Ir2MnGa (P4/mmm) by r2SCAN → atomic volume 13.9 Å³ per atom
MgGeP2O8 (C2/m) by PBEsol → atomic volume 10.6 Å³ per atom
MgPtAs (F-43m) by PET-OMat-S (machine-learned potential) → atomic volume 19.2 Å³ per atom
MgScZnGa (Pmmm) by HISS → atomic volume 18.2 Å³ per atom
B11 TiAg by optB88-vdW → atomic volume 17.2 Å³ per atom [experiment: TiAg (P4/mmm): volume 17.17 Å³/atom (diffraction)]
InGaAl2P4 (Amm2), (001) biaxial strain, ε = +0.5% by PET-OMAD-S (machine-learned potential) → atomic volume 21.6 Å³ per atom
ordered Cd0.5Zn0.5Rh (Fm-3m) by r2SCAN → atomic volume 14.9 Å³ per atom
fluorite calcium difluoride, (110) biaxial strain, ε = +1% by PBEsol → atomic volume 13.4 Å³ per atom [experiment: unstrained CaF2 (Fm-3m): volume 13.58 Å³/atom (diffraction)]
Sc3SiC (Pm-3m) by HSE06 → atomic volume 17.1 Å³ per atom
Ga2SiTe (I-42d) by PBEsol+D3 → atomic volume 25.3 Å³ per atom
RbKTl2Cl4 (P2/m) by HSE06 → atomic volume 34.6 Å³ per atom
Ta2GaB (P6_3/mmc) by N12 → atomic volume 14.6 Å³ per atom